First-principles data

We ran DFT-r2SCAN on tetragonal intermetallic W2Ir3Zn (P4/mmm) and found that its formation enthalpy is -0.3 eV atom⁻¹. When orthorhombic intermetallic Y2TaCo2 (Immm) is calculated with DFT-r2SCAN, the formation enthalpy is 0.0 eV atom⁻¹. When BiO(NO3) (Pcca) is calculated with r2SCAN+rVV10, the formation enthalpy is -0.8 eV atom⁻¹. We ran r2SCAN+rVV10 on orthorhombic aluminum tin selenide Al4SnSe7 (Pmn21) and found that its formation enthalpy is -0.9 eV atom⁻¹. We ran r2SCAN+rVV10 on C6H4CuN6O2 (P21/m) and found that its formation enthalpy is -0.1 eV atom⁻¹. When rhombohedral lead bismuth telluride PbBi6Te10 (R-3m) is calculated with r2SCAN+rVV10, the formation enthalpy is -0.3 eV atom⁻¹. As measured, it has a formation enthalpy of -333 kJ/mol (298 K). We ran r2SCAN+rVV10 on cubic francium sodium ytterbium iodide Fr2NaYbI6 (Fm-3m) and found that its formation enthalpy is -1.6 eV atom⁻¹. We ran DFT-r2SCAN on trigonal intermetallic YAu2ZnGa2 (P-3m1) and found that its formation enthalpy is -0.5 eV atom⁻¹. We ran r2SCAN+rVV10 on tetragonal cesium niobium chloride Cs3NbCl7 (P4/mbm) and found that its formation enthalpy is -2.1 eV atom⁻¹. We ran r2SCAN+rVV10 on monoclinic mercury zinc bromide Hg2ZnBr6 (C2/c) and found that its formation enthalpy is -0.7 eV atom⁻¹. When Fe3Co (Cmmm) is calculated with DFT-r2SCAN, the formation enthalpy is -0.1 eV atom⁻¹. We ran DFT-r2SCAN on Zr9Mo4Si (P63/mmc) and found that its formation enthalpy is -0.2 eV atom⁻¹. We ran r2SCAN+rVV10 on CsRbSiTe2Se (C2/m) and found that its formation enthalpy is -0.9 eV atom⁻¹. When tetragonal platinum silver arsenide Pt5AgAs (P4/mmm) is calculated with DFT-r2SCAN, the formation enthalpy is -0.1 eV atom⁻¹. When monoclinic ordered AgTe0.5S0.5 (Cm) is calculated with r2SCAN+rVV10, the formation enthalpy is 0.0 eV atom⁻¹. We ran DFT-r2SCAN on Sc6Zn5In (Immm) and found that its formation enthalpy is -0.4 eV atom⁻¹. We ran r2SCAN+U on rhombohedral CoIn2GeO6 (R3) and found that its formation enthalpy is -1.8 eV atom⁻¹. When monoclinic C13H20O4 (C2) is calculated with r2SCAN+rVV10, the formation enthalpy is -0.3 eV atom⁻¹. When tetragonal Ac2GeMoO8 (I-4) is calculated with DFT-r2SCAN, the formation enthalpy is -2.9 eV atom⁻¹. We ran DFT-r2SCAN on cubic intermetallic WMn4Ir (F-43m) and found that its formation enthalpy is 0.1 eV atom⁻¹. We ran r2SCAN+U on monoclinic strontium nickel platinum oxide Sr2NiPtO6 (P21/c) and found that its formation enthalpy is -1.8 eV atom⁻¹. We ran r2SCAN+rVV10 on Mg3Sb2 (Fdd2) and found that its formation enthalpy is -0.4 eV atom⁻¹. As measured, Mg3Sb2 (P-3m1) has a formation enthalpy of -240 kJ/mol, or -0.49 eV/atom (298 K, thermochemical tables). When CaRuF6 (P312) is calculated with DFT-r2SCAN, the formation enthalpy is -2.8 eV atom⁻¹. We ran DFT-r2SCAN on ZrTiAl2 (P4/mmm) and found that its formation enthalpy is -0.5 eV atom⁻¹. When tetragonal intermetallic NbCo3Al2 (P4/mmm) is calculated with DFT-r2SCAN, the formation enthalpy is -0.4 eV atom⁻¹. We ran DFT-r2SCAN on spinel-type HgAl2Se4 and found that its formation enthalpy is -0.8 eV atom⁻¹. We ran DFT-r2SCAN on tetragonal iron nickel germanide FeNi6Ge (P4/mmm) and found that its formation enthalpy is -0.2 eV atom⁻¹. We ran r2SCAN+rVV10 on Tl3La3US8 (R-3m) and found that its formation enthalpy is -1.7 eV atom⁻¹. When LiTlSnBr6 (P-31c) is calculated with r2SCAN+rVV10, the formation enthalpy is -1.0 eV atom⁻¹. When CsVSbI6 (P312) is calculated with r2SCAN+U+rVV10, the formation enthalpy is -0.8 eV atom⁻¹. We ran DFT-r2SCAN on monoclinic holmium thulium nitride HoTm5N6 (C2/m) and found that its formation enthalpy is -2.1 eV atom⁻¹. We ran DFT-r2SCAN on monoclinic palladium copper arsenide Pd8CuAs2 (Cm) and found that its formation enthalpy is -0.2 eV atom⁻¹.